First-principles data

formula, space group, system, functional, cell volume per atom [Å³ per atom], experiment
Bi2Sb2Te3S3, Pm, -, PET-MAD-S 1.6+D3(BJ) (machine-learned potential), 29.6, -
KSrBi, P4/nmm, -, DFT-PBEsol, 44.7, -
Pb4ZnSe3Te2, R-3m, -, PET-OMat-S (machine-learned potential), 29.7, -
In6P4AsSb, P3m1, at 3 GPa, PET-OMat-S (machine-learned potential), 27.1, -
Ag2As2SeS5, Cm, at 3 GPa, MACE-MPA-0 (machine-learned potential), 21.7, -
Zn3P2O8, P-1, -0.75% uniaxial strain along [010], DFT-PBEsol, 11.2, unstrained Zn3P2O8 (C2/c): volume = 12.80 Å³/atom (diffraction)
C18H12N4, P-1, at 0.5 GPa, rVV10, 10.1, "C18H12N4 (P-1) at ambient pressure: volume = 11.19 Å³/atom (295 K, diffraction)"
cobalt dichloride, P-3m1, -, r2SCAN+rVV10, 20.3, CoCl2 (R-3m): volume = 21.09 Å³/atom (diffraction)
YAuO2, P63/mmc, -, DFT-PBEsol, 16.2, -
BaPtSn, P213, -, PET-OMat-S (machine-learned potential), 31.4, -
carbon dioxide phase III, -, -2.4% uniaxial strain along [100], HSE06+D3, 15.0, "unstrained CO2 (Pa-3): volume = 14.82 Å³/atom (150 K, diffraction)"
KRhF6, R-3, -, DFT-PBEsol, 14.5, -
La2Ni3MnGe4, P-4m2, -, PET-OMat-S (machine-learned potential), 17.7, -
Ge2Si2C, Imm2, -2.4% biaxial strain in the (100) plane, DFT-r2SCAN, 16.4, -
C4H12As10S8, P-1, at 2 GPa, HSE06+D3, 16.2, -
Zn3InAlS6, R3, -, DFT-HSE06, 21.8, -
C22H17N, C2, at 1 GPa, rVV10, 8.8, "C22H17N (C2) at ambient pressure: volume = 9.67 Å³/atom (133 K, diffraction)"
InMgSb, R3m, -2.4% biaxial strain in the (0001) plane, PET-OMat-S (machine-learned potential), 28.0, -
CsCl-type LaIn, -, -, DFT-PBEsol, 29.5, -
ZnMn2TiO6, R3, +0.75% biaxial strain in the (0001) plane, r2SCAN+rVV10, 10.2, -
Ag2ZnBr2I2, P1, -, DFT-r2SCAN, 32.9, -
cesium hexafluoronickelate(IV), Fm-3m, -, vdW-DF, 19.8, -
Zr2WMo, P4mm, -, MACE-MPA-0 (machine-learned potential), 19.2, -
HfTi4N, C2/c, +2.4% biaxial strain in the (010) plane, DFT-r2SCAN, 16.3, -
Ta4MoS10, R3m, -, rVV10, 19.7, -
BeMg2SeTe2, Imm2, -2.4% biaxial strain in the (010) plane, DFT-PBEsol, 26.1, -
TaWSSe3, P-3m1, at 2 GPa, r2SCAN+D3(BJ)-ATM+SOC, 20.0, -
Hf3RhCo2Al3, P-62m, -, DFT-r2SCAN, 15.7, -
YGa3, Pm-3m, -, DFT-PBEsol, 18.6, -
Sc4CoCu3, Pmm2, -, DFT-r2SCAN, 17.1, -
pyrite-type platinum pernitride, -, -, PET-MAD-S 1.6 (machine-learned potential), 9.4, -
CsLiHgF6, P-31m, -, DFT-PBEsol, 18.6, -